Computed values

Within PBEsol, ordered GeSe0.25S0.25Te0.5 in P2/m is found to have an average distance from the Ge site to its 6 nearest neighbors of 2.842 Å.

Within WC, SrTiPt2Ga2 in Imm2 (at 0.5 GPa) is found to have a density of electronic states g(E) within roughly 0.2 eV on either side of the Fermi level of 0.694 states/eV per atom.

Within PBEsol, Li2H2PCl in Pm is found to have a calculated band gap Eg of 0.00 eV.

Within PBEsol, rutile SnO2 (+3% uniaxial strain along [001]) is found to have an E(ε) − E(0) of 9.365 meV/atom and a uniaxial stress (+ tensile, − compressive) of 8.156 GPa.

Within PBE, Cu3TeS3Cl in R3m (+0.8% biaxial strain in the (0001) plane) is found to have an average volume per atom of 20.8 Å3/atom. As measured, unstrained Cu3TeS3Cl (R3m) has a volume of 20.25 Å³/atom (diffraction).

Within LDA, NiAl in R-3m (-0.8% biaxial strain in the (0001) plane) is found to have a density of electronic states g(E) within roughly 0.2 eV on either side of the Fermi level of 0.382 states/eV per atom, a Fermi-surface average of vF of 6.442 10⁵ m/s, an E(ε) − E(0) of 1.590 meV/atom and an average in-plane normal stress (+ tensile, − compressive) of -2.760 GPa.

ordered Sn0.1Si0.4Ge0.5 in I-4m2 was studied in r2SCAN, where its lowest optical-branch frequency at the BZ center (negative for an imaginary mode) equals 58.37 1/cm.

WO3 in Cmcm was studied in PET-OMAD-S (machine-learned potential), where its average volume per atom equals 14.0 Å3/atom. As measured, WO3 (P21/c) has a volume of 13.24 Å³/atom (diffraction).

Within r2SCAN, fergusonite YNbO4 (at 5 GPa) is found to have a ρ_calc of 5.701 g/cm³, an avg. NN distance rNN of 1.946 Å and a shortest Nb nearest-neighbor distance of 1.850 Å. As measured, YNbO4 (C2/c) at ambient pressure has a density of 5.52 g/cm³.

Within PBE, ZrSnSe4 in P-4m2 is found to have a lowest optical-branch frequency at the BZ center (negative for an imaginary mode) of 44.85 1/cm.

Within PBEsol, CuInPCl in I212121 (+2% biaxial strain in the (001) plane, other dimensions held) is found to have an E(ε) − E(0) of 5.106 meV/atom.

Co2Al13Cd in Amm2 (+1% biaxial strain in the (001) plane) was studied in PBE, where its average volume per atom equals 16.6 Å3/atom.

Au2PbS3 in Cc (-0.5% uniaxial strain along [010]) was studied in PBE, where its conduction-band effective mass equals 0.35 m_0.

AlZrCN in P4/mmm was studied in PBE, where its lowest optical-branch frequency at the BZ center (negative for an imaginary mode) equals 24.18 1/cm.

Within PBEsol, Sr2TiMnO6 in Fm-3m (remark: not the ground state) is found to have a magnetization M of 0.30 Bohr magnetons per atom.

Within PBE, Pb2SbTaS6 in C2/m (remark: doubtful) is found to have a directionally averaged hole effective mass (harmonic mean) of 0.470 m_0.

ordered NaCl0.8Br0.2 in R-3m was studied in r2SCAN, where its average volume per atom equals 22.5 Å3/atom.

An atomically thin sheet of WSeTe (-1% biaxial strain in its plane) was studied in PBE, where its conduction-band effective mass equals 0.54 m_0.

HfMo3N4 in Cmmm was studied in r2SCAN, where its density of electronic states g(E) within roughly 0.2 eV on either side of the Fermi level equals 0.669 states/eV per atom.

Within PBEsol, LaBiAl2O6 in P4_2/mcm (-2% biaxial strain in the (001) plane) is found to have a directionally averaged hole effective mass (harmonic mean) of 0.614 m_0, an E(ε) − E(0) of 10.16 meV/atom and an average in-plane normal stress (+ tensile, − compressive) of -7.543 GPa.

Within PBE, wurtzite MgTe (+2.4% uniaxial strain along [0001], other dimensions held) is found to have an avg. NN distance rNN of 2.835 Å, a smallest first-neighbour distance of tellurium of 2.835 Å and a longest center-to-vertex distance in the Te coordination polyhedron of 2.860 Å.

Within r²SCAN+rVV10, YN in P-6m2 is found to have a calculated band gap Eg of 0.20 eV. Measurements on YN (Fm-3m) find a band gap of 1.5 eV.

Within PBEsol, CsFeBr4 in P4/mmm is found to have a formation energy from the elements of -0.98 eV atom⁻¹.

TaSi3C2Ge2 in Cmm2 was studied in PBEsol, where its density of electronic states g(E) within roughly 0.2 eV on either side of the Fermi level equals 0.403 states/eV per atom.